Computed values

When Sc4NiIr2 (R-3m) is calculated with r²SCAN, from the optical spectrum, the ωp,intra is 4.11 eV. We ran r2SCAN on the (0001) surface of Pd2Ga2Al (P-3m1) and found that its γ_surf is 1.32 J m⁻². When SiB2S3 (Im-3) is calculated with HSE06, the calculated E_gap is 0.38 eV. When Mg4ZrN4 (P-1) is calculated with r2SCAN, the shear modulus is 57 GPa and the modulus of elasticity is 146 GPa. We ran G₀W₀@r²SCAN on thortveitite (Sc2Si2O7) (C2/m) (gap: G0W0) and found that its calculated lowest direct QP bandgap (G0W0, before subtracting the exciton binding energy) is 8.05 eV. When BaHf2SnS6 (Pmn21) is calculated with HSEsol, of the electrons alone, at long wavelengths, the index of refraction is 2.781 and the optical anisotropy Δn is 0.197. We ran r²SCAN+rVV10 on SnSbTe (P4/nmm) and found that its imaginary part of the interband dielectric function averaged over 800–2500 nm is 57.7, its volume-normalized absorption cross-section of a small spherical particle in water, averaged over λ = 700–1350 nm is 2.4 μm² per μm³ and its volume-normalized absorption cross-section of a small spherical particle in water, averaged over λ = 400–700 nm is 8.4 μm² per μm³. When 1T-SnSe2 (P-3m1) (temperature: 300) is calculated with Boltzmann equation in the hybrid HSE06+D3, the orientationally averaged κph at room temperature from the BTE with HSE06 force constants is 7.06 W/(m·K), the lowest directional lattice thermal conductivity at room temperature from the Boltzmann transport equation with HSE06 is 2.10 W/(m·K), the lattice thermal conductivity anisotropy ratio κ_max/κ_min at room temperature (BTE, HSE06) is 4.54, the mean frequency-normalised phonon linewidth at room temperature from HSE06 Boltzmann transport is 1.64 % and the relative weight of the Wigner coherence term in κ_lat at room temperature (BTE with the HSE06 hybrid functional) is 1.27 %. Experiment gives it a thermal conductivity of 0.9 W/(m K) (single crystal, along c, 300 K, laser flash).